Task: estimate the PET-OMat-S (machine-learned potential) result for Hf3 Rh1 in Pm-3n.
Answer: energy of formation -0.3 eV/atom

Task: estimate the PBEsol result for Hg1 Pb3 S2 Se2 in R3m.
Answer: theoretical band gap 0.4 eV

Task: estimate the PBEsol result for Hg4STe3 in P3m1.
Answer: energy of formation -0.1 eV/atom

Q: What does PET-OMat-S (machine-learned potential) give for RhPd5 in Cmmm?
A: The bulk modulus is 163 GPa.

Q: What does HSE06 give for As1 Ga4 In3 P6 in Cm (remark: doubtful: it includes the strain energy of another functional's geometry)?
A: The energy of formation is -0.4 eV/atom.

Q: What does LAK give for Cl5 K1 Na4 in Immm?
A: The theoretical smallest direct gap is 5.713 eV.

Task: estimate the HSE06@PBE result for a sheet of Sb4S3Se3.
Answer: theoretical band gap 1.6 eV

Task: estimate the PBEsol result for Mn4 Mo5 Ta1 in P4/mmm.
Answer: density of states within about 0.2 eV of the Fermi level 1.217 states/eV per atom, spin polarisation near the Fermi level 41.09 %, shear modulus (Hill average) 64.28 GPa, Young's modulus (Hill average) 176.6 GPa, elastic constant C11 291.6 GPa and elastic constant C12 210.1 GPa

Task: estimate the MACE-MPA-0 (machine-learned potential) result for Co1 Cu1 Ti1 in I4mm (+1.6% (001) biaxial strain).
Answer: volume 13 Å³/atom

Task: estimate the r2SCAN+D3(BJ) result for Pt1 Se4 Ta1 in P-3m1 (P-3m1 ordered phase, 0% dissimilar pairs).
Answer: volume 22 Å³/atom

Q: What does PBEsol give for Co2PtSiGe in Amm2 (at 4 GPa)?
A: The volume is 14 Å³/atom.

Q: What does r2SCAN give for Mo1 N3 Ta1 W1 in R3 (uniaxial [0001] strain of -0.75%)?
A: The density of states within about 0.4 eV of the Fermi level is 0.408 states/eV per atom, the energy relative to the unstrained cell is 1.278 meV/atom and the uniaxial stress, positive in tension is -5.129 GPa.

As measured, unstrained B1 Pd2 (Pnnm) has a volume of 12.47 Å³/atom (diffraction).
Task: estimate the PET-OMat-S (machine-learned potential) result for B1 Pd2 in Pnnm (uniaxial [010] strain of -1.6%).
Answer: volume 13 Å³/atom

Task: estimate the rev-vdW-DF2 result for Mg2 N3 W1 in C2/c.
Answer: density of states within about 0.4 eV of the Fermi level 0.146 states/eV per atom

Q: What does r2SCAN+D3(BJ) give for Br1 H1 Se1 Ti1 in R3m (in the HfSeHBr lattice)?
A: The bulk modulus is 24 GPa.

Task: estimate the r2SCAN+D3(BJ) result for Mo3 Nb1 Se8 in P-6m2.
Answer: volume 21 Å³/atom